DFT results

PBEsol gives the (110) surface of ordered Sc<sub>0.6</sub>In<sub>0.4</sub>N in No. 139 (d<sub>slab</sub> = 4.5 Å) a calculated band gap E<sub>g</sub> of 0.6 eV.
In the lab, InAs0.50Sb0.50 (alloy, zinc blende, F-43m) shows a band gap of 0.11 eV (film, 5 K, magneto-infrared transmission). HSEsol predicts that In2AsSb in P3m1 has a calculated band gap E<sub>g</sub> of 0.0 eV.
Experimentally, bulk InN (wurtzite, P63mc) has a band gap of 0.69 eV (0 K). HSE06 gives the (10-10) surface of wurtzite InN (d<sub>slab</sub> = 6.1 Å) a calculated band gap E<sub>g</sub> of 1.4 eV.
r2SCAN gives the (010) surface of V2TaMoC4 in C2/m (4.5 Å film) a calculated band gap E<sub>g</sub> of 0.0 eV.
HSE06 predicts that NiPS4 in C2/m has a calculated band gap E<sub>g</sub> of 0.0 eV.
PBE0@PBE gives ordered Sn<sub>0.5</sub>Ge<sub>0.5</sub>S<sub>2</sub> in No. 10 a calculated band gap E<sub>g</sub> of 2.3 eV.
PBE gives CuNi<sub>2</sub>I<sub>6</sub> in No. 12 (remark: not the ground state) a calculated band gap E<sub>g</sub> of 0.0 eV.
HSE06+D3(BJ)-ATM gives ordered Si<sub>0.5</sub>Ge<sub>0.5</sub>O<sub>2</sub> in No. 65 a calculated band gap E<sub>g</sub> of 5.1 eV.
PBE gives Li<sub>2</sub>AgBi in No. 216 a calculated band gap E<sub>g</sub> of 0.0 eV.
HSE06@PBE gives the (101) surface of Bi2O2Se in I4/mmm (11.1 Å film) a calculated band gap E<sub>g</sub> of 2.1 eV.
PBEsol predicts that ScGaAl6N8 in F-43m has a calculated band gap E<sub>g</sub> of 3.3 eV.
PBE+rVV10L gives a 2D slab of ordered In<sub>0.5</sub>Al<sub>0.5</sub>Se a calculated band gap E<sub>g</sub> of 2.0 eV.
HSE06@PBE predicts that ordered K<sub>0.6</sub>Na<sub>0.4</sub>Cl in No. 71 has a calculated band gap E<sub>g</sub> of 6.4 eV.
HSE06@PBE gives ordered Ga<sub>0.5</sub>Al<sub>0.5</sub>Sb in No. 156 a calculated band gap E<sub>g</sub> of 0.8 eV.
PBE+D3 predicts that the (111) surface of antifluorite K<sub>2</sub>S (d<sub>slab</sub> = 16.6 Å) has a calculated band gap E<sub>g</sub> of 2.2 eV.
PBE gives a thin (11-20)-oriented layer of ordered Cd<sub>0.25</sub>Zn<sub>0.75</sub>S (thickness ≈ 8 Å, indices referred to the ordered cell) a calculated band gap E<sub>g</sub> of 2.3 eV.
Experimentally, bulk HfSe2 (P-3m1) has a band gap of 1.1 eV. PBE+D3(BJ) gives a 2D slab of 1T-HfSe<sub>2</sub> (thickness of 2 layers) a calculated band gap E<sub>g</sub> of 0.4 eV.
r2SCAN predicts that the (100) surface of Mg<sub>2</sub>Ge<sub>3</sub>O<sub>8</sub> in No. 12 (d<sub>slab</sub> = 4.9 Å) has a calculated band gap E<sub>g</sub> of 3.9 eV.
vdW-DF-cx predicts that a two-dimensional (2D) nanosheet of AgSiF6 in No. 2 (layer number N = 1) has a calculated band gap E<sub>g</sub> of 0.0 eV.
When Mg (P63/mmc) is measured, the band gap is 0 eV (a metal, no gap). PBE gives Mg in Im-3m a calculated band gap E<sub>g</sub> of 0.0 eV.
HSE06 predicts that GaAlNP in No. 156 has a calculated band gap E<sub>g</sub> of 0.3 eV.
HSE06@PBE predicts that Zn<sub>6</sub>STe<sub>5</sub> in No. 1 has a calculated band gap E<sub>g</sub> of 2.0 eV.
Experimentally, La (Fm-3m) has a band gap of 0 eV (a metal, no gap). PBEsol gives hcp La in No. 194 a calculated band gap E<sub>g</sub> of 0.0 eV.
HSE06@PBE gives a 2D slab of 3R-MoS<sub>2</sub> in No. 160 (1L) (remark: doubtful: the step to a band edge, which was taken from another method's bands, may not hold here) a calculated band gap E<sub>g</sub> of 2.4 eV.
Experimentally, bulk SiO2 (P42/mnm) has an optical gap of 8.75 eV (single crystal, 290 K, optical absorption threshold). HSE06@PBE gives the (100) surface of stishovite (SiO<sub>2</sub>) (d<sub>slab</sub> = 8.4 Å) a calculated band gap E<sub>g</sub> of 6.7 eV.
HSE06@PBE predicts that Ge in No. 63 (remark: doubtful: the step to a band edge, which was taken from another method's bands, may not hold here) has a calculated band gap E<sub>g</sub> of 0.7 eV.
PBE predicts that the (11-20) surface of TaW<sub>2</sub>MoN<sub>4</sub> in No. 156 (d<sub>slab</sub> = 4.3 Å) has a calculated band gap E<sub>g</sub> of 0.0 eV.
Experimentally, In0.5Ga0.5P (phase not stated) has a band gap of 1.8 eV. PBE+D3(BJ) predicts that ordered In<sub>0.5</sub>Ga<sub>0.5</sub>P in No. 156 has a calculated band gap E<sub>g</sub> of 0.7 eV.
PBE gives the (0001) surface of SnGe in R-3m (14.1 Å film, hydrogen-capped) (remark: doubtful: the gap is so narrow that the bands may be crossed or inverted) a calculated band gap E<sub>g</sub> of 0.1 eV.
PBE predicts that Mg<sub>6</sub>SiGe<sub>2</sub> in No. 71 has a calculated band gap E<sub>g</sub> of 0.2 eV.
PBEsol predicts that Al<sub>3</sub>In<sub>5</sub>P<sub>2</sub>As<sub>2</sub>Sb<sub>4</sub> in No. 8 has a calculated band gap E<sub>g</sub> of 0.2 eV.
HSE06@PBE predicts that In2SeS in Pmn21 has a calculated band gap E<sub>g</sub> of 1.9 eV.